Calculations on wolframite InTaO₄ with B3LYP yield a calculated bandgap energy of 5.45 eV.
With hybrid DFT (HSE06), we obtain for CdZn₂S₃ (space group No. 9) a calculated bandgap energy of 2.87 eV.
With r2SCAN+rVV10, we obtain for BaCdCl₄ (space group No. 88) a calculated bandgap energy of 4.66 eV.
With hybrid DFT (HSE06), we obtain for MgHg₂Cd₂Te₅ (space group No. 8) a calculated bandgap energy of 1.16 eV.
Calculations on CsBrO4 (space group I41/amd) with hybrid DFT (HSE06) yield a calculated bandgap energy of 5.60 eV.
In experiments on Ag2ZnSiS4 (Pc), the optical gap is 3.28 eV. With DD-r2SCANH with spin-orbit coupling, we obtain for Ag2ZnSiS4 (space group I-4) a calculated bandgap energy of 3.26 eV.
With hybrid DFT (HSE06), we obtain for YAg₂Ga₂Al₇S₁₆ (space group No. 5) a calculated bandgap energy of 2.93 eV.
With r2SCANh, we obtain for Ba₈Sr₈HfTi₁₅O₄₈ (space group No. 107) a calculated bandgap energy of 3.14 eV.
In experiments on ZnAl2Se4 (I-4), the band gap is 3.52 eV (13 K, optical energy gap). Calculations on spinel ZnAl₂Se₄ with G0W0 with spin-orbit coupling yield a calculated bandgap energy of 2.87 eV.
Calculations on SrCd₂₃Be₆Se₃₀ (space group No. 1) with HSEsol yield a calculated bandgap energy of 1.94 eV.
Calculations on Ba₃SrLa₈F₃₂ (space group No. 8) (no spin) with PBE0 yield a calculated bandgap energy of 9.94 eV.
Calculations on LuBi₈In₇O₂₄ (space group No. 1) with r2SCANh yield a calculated bandgap energy of 4.18 eV.
Calculations on Sr23BeHf4O32 (space group Cmmm) with G0W0 with spin-orbit coupling yield a calculated bandgap energy of 5.12 eV.
With hybrid DFT (HSE06), we obtain for BaCoO₂ (space group No. 152) a calculated bandgap energy of 2.57 eV.
With hybrid DFT (HSE06), we obtain for GdLuO₃ (space group No. 62) a calculated bandgap energy of 6.08 eV.
With r2SCAN+rVV10, we obtain for AuSb₄Te₇ (space group No. 164) a calculated bandgap energy of 0.00 eV.